DFT results

Task: estimate the r²SCAN result for tetragonal scheelite BiVO4 (I41/a) (remark: without LO-TO splitting).
Answer: highest-frequency Γ mode without LO–TO splitting 825 cm-1
As measured, BiVO4 (monoclinic, C2/c) has a highest zone-centre phonon of 825 cm⁻¹ (powder, Raman spectroscopy).

Task: estimate the HSE result for RbMg4P2As (P4/mmm) (+3.6% uniaxial strain along [100], other dimensions held) (remark: without LO-TO splitting).
Answer: highest-frequency Γ mode without LO–TO splitting 356 cm-1

Q: What does GGA-PBEsol give for Zr2InAl (P4/mmm) (+1% biaxial strain in the (100) plane, other dimensions held) (remark: without LO-TO splitting)?
A: The highest-frequency Γ mode without LO–TO splitting is 297 cm-1.

Q: What does Stillinger-Weber (force field) give for HgZn3Se2Te2 (R3m) (-1% uniaxial strain along [1-100]) (remark: without LO-TO splitting)?
A: The highest-frequency Γ mode without LO–TO splitting is 313 cm-1.

Q: What does WC give for wurtzite magnesium telluride (+1.5% biaxial strain in the (0001) plane, other dimensions held) (remark: without LO-TO splitting)?
A: The highest-frequency Γ mode without LO–TO splitting is 251 cm-1.

Task: estimate the r²SCAN result for FrKI2 (R-3m) (remark: without LO-TO splitting).
Answer: highest-frequency Γ mode without LO–TO splitting 104 cm-1

Task: estimate the rVV10 result for ZrHfGeS6 (P3m1) (remark: without LO-TO splitting).
Answer: highest-frequency Γ mode without LO–TO splitting 352 cm-1

Q: What does GGA-PBEsol give for Ba4PtP (P2/m) (+0.5% biaxial strain in the (010) plane) (remark: without LO-TO splitting)?
A: The highest-frequency Γ mode without LO–TO splitting is 208 cm-1.